First-principles data

| formula | space group | case | functional | remark | ω_max(Γ) [cm-1] | experiment |
|---|---|---|---|---|---|---|
| trigonal LiInTe₂ | P3m1, no. 156 | - | MACE-MPA-0 (machine-learned potential) | without LO-TO splitting | 374 | - |
| tetragonal InBi | P4/nmm, no. 129 | -2.4% uniaxial deformation along [001] | PET-OMat-S (machine-learned potential) | without LO-TO splitting | 120 | - |
| tetragonal PtNi₂ | I4/mmm, no. 139 | - | PET-OMat-S (machine-learned potential) | without LO-TO splitting | 254 | - |
| cubic Mg₃ZnO₄ | Pm3̄m, no. 221 | under +3.6% shear between [001] and [110] | rigid-ion Morse (force field) | without LO-TO splitting | 657 | - |
| rhombohedral SiGe | R3m, no. 160 | +1% (0001) biaxial strain | PBEsol | without LO-TO splitting | 450 | Si0.5Ge0.5 (diamond-type random alloy, Fd-3m): highest zone-centre phonon 490 cm⁻¹ (film, 300 K, Raman scattering) |
| cubic ThPdSn | F4̄3m, no. 216 | keeping the ThNiSn lattice | AM05 | without LO-TO splitting | 167 | - |
| cubic Na₂TlIn | F4̄3m, no. 216 | - | PBE | without LO-TO splitting | 149 | - |
| tetragonal La₂ScAlO₆ | P4/mmm, no. 123 | - | PET-MAD-S 1.6 (machine-learned potential) | without LO-TO splitting | 734 | - |
| trigonal GaBAsSb | P3m1, no. 156 | - | PBEsol | without LO-TO splitting | 706 | - |
| TaS₂ | - | atomically thin sheet, both in-plane lattice constants changed by +2% | PBEsol | without LO-TO splitting | 389 | - |
| Co2PtNi | Cmmm | - | PET-OMat-S (machine-learned potential) | without LO-TO splitting | 258 | - |
| cubic AlN | F4̄3m, no. 216 | +1% (111) biaxial strain | MACE-MPA-0+D3(BJ) (machine-learned potential) | without LO-TO splitting | 628 | AlN (F-43m): highest zone-centre phonon 646 cm⁻¹ (film, infrared spectroscopic ellipsometry) |